{"compound": "Nb2TiGeC4", "space_group": "P3m1, #156", "system": "at the lattice parameters of Nb2TiSiC4", "method": "r2SCAN meta-GGA", "average DOS within approximately ±0.2 eV of the Fermi level [states/eV per atom]": 0.442, "Hill-averaged shear modulus G_H [GPa]": 57.82, "Hill-averaged Young's modulus [GPa]": 159.0, "elastic stiffness constant C11 [GPa]": 310.1, "elastic stiffness constant C12 [GPa]": 149.1, "elastic stiffness constant C13 [GPa]": 187.1}
{"compound": "ScSb3Se6", "space_group": "R-3m, #166", "system": "R3m-ordered, unlike-pair fraction 0%", "method": "HSE06 hybrid DFT", "theoretical band gap [eV]": 0.54}
{"compound": "Sr2ZrTaO6", "space_group": "Fm-3m, #225", "system": "at the lattice parameters of Ba2ZrTaO6", "method": "r2SCAN meta-GGA", "ν_VRH": 0.278, "longitudinal wave velocity of the polycrystalline aggregate [km/s]": 6.323, "v_t (polycrystal) [km/s]": 3.504, "θ_D^el [K]": 478.9}
{"compound": "rhombohedral lanthanum aluminate", "space_group": "R-3c, #167", "method": "DFT-LDA", "average electron effective mass [m₀]": 0.74}
{"compound": "Al5P3As2", "space_group": "C2", "method": "DFT (PBEsol)", "static dielectric constant κ": 10.9}
{"compound": "C6H12N3OP", "space_group": "R3m, #160", "system": "2 GPa", "experiment": "C6H12N3OP (R3m) at ambient pressure: a = 9.28, c = 7.301 Å (diffraction)", "method": "HSE06+D3", "a-axis length [Å]": 8.926, "lattice parameter c [Å]": 7.156, "ρ [g/cc]": 1.747, "mean nearest-neighbor separation [Å]": 1.172, "shortest C–neighbor distance in the first coordination shell [Å]": 1.089, "distance from carbon to the furthest atom in its first coordination sphere [Å]": 1.092}
{"compound": "ordered BeHg0.5Zn0.5Te0.5Se1.5", "space_group": "Cm, #8", "system": "-1.6% isotropic strain within the (001) plane", "method": "DFT (PBEsol)", "average electron effective mass [m₀]": 0.12}
{"compound": "C7H5Br2NO2", "space_group": "P-1, #2", "system": "[010] axis strained uniaxially by +2%", "method": "M05-2X", "theoretical minimum direct band gap [eV]": 6.499}
{"compound": "PdCo2PtSn2", "space_group": "P3m1, #156", "system": "at the lattice parameters of PdCo2PtGe2", "method": "r2SCAN meta-GGA", "average DOS within approximately ±0.2 eV of the Fermi level [states/eV per atom]": 0.622, "elastic stiffness constant C11 [GPa]": 457.9, "elastic stiffness constant C12 [GPa]": 294.1, "elastic stiffness constant C13 [GPa]": 230.4, "elastic stiffness constant C33 [GPa]": 219.1, "elastic stiffness constant C44 [GPa]": 68.82}
{"compound": "RbMgCrBr6", "space_group": "P312, #149", "method": "DFT (PBEsol)", "remark": "doubtful", "m_h* (harmonic average over directions) [m₀]": 6.325}
{"compound": "ordered InAs0.5Sb0.5", "space_group": "P1, #1", "method": "DFT (PBEsol)", "total energy with respect to the Pmc21-ordered phase [meV atom⁻¹]": 7.321}
{"compound": "CeY2In3", "space_group": "P4/mmm, #123", "method": "DFT (PBEsol)", "E_f [eV atom⁻¹]": -0.48}
{"compound": "Al3B2P5", "space_group": "I-4m2, #119", "system": "at the lattice parameters of Al3B2As5", "method": "B1WC", "theoretical minimum direct band gap [eV]": 1.728}
{"compound": "CoV", "space_group": "Pm-3m, #221", "system": "[110] axis strained uniaxially by +0.5%", "method": "DFT (PBEsol)", "magnetic moment per atom [μB per atom]": 0.91}
{"compound": "Cd5MgSe4Te2", "space_group": "P3m1", "method": "HSE06 hybrid DFT", "theoretical minimum direct band gap [eV]": 1.065}
{"compound": "ordered In0.75Ga0.25VO4", "space_group": "C2, #5", "method": "MS2", "theoretical band gap [eV]": 2.07}